PBEsol run on CaZnSe2 (space group No. 166) finished: ΘD (elastic) = 255.0 K
BEEF-vdW run on Cu3Nb2O8 (space group No. 2) (remark: not the ground state) finished: N(E) within ~0.4 eV of EF = 0.227 states/eV per atom, spin polarization P close to the Fermi level = -6.58 %, maximum local spin moment = 0.582 μB; vs experiment: ordered moment 0.89 μB (for Cu, the larger of two copper sites' moments, at 1.6 K, by neutron diffraction, on a powder)
BEEF-vdW run on Mn2Al2Ge (space group No. 164) finished: enthalpy of formation = -0.1 eV per atom
LDA run on VCrNi8 (space group No. 83) finished: theoretical band gap Eg = 0.0 eV
MACE-MPA-0 (machine-learned potential) run on Ba2Pd3Ga (space group No. 25) finished: V/N = 27 Å³ per atom
PBEsol run on KNi2Se2 (space group No. 139), at 12 GPa finished: electron-phonon resistivity at 300 K = 73 μΩ-cm; vs experiment: KNi2Se2 (I4/mmm) at ambient pressure: resistivity 350 μΩ cm (polycrystal, 295 K)
r2SCAN run on AgZnIn2 (space group No. 38) finished: V/N = 21 Å³ per atom
GAM run on La2P (space group No. 141) (remark: without LO-TO splitting) finished: highest-frequency Γ mode without LO–TO splitting = 217 cm⁻¹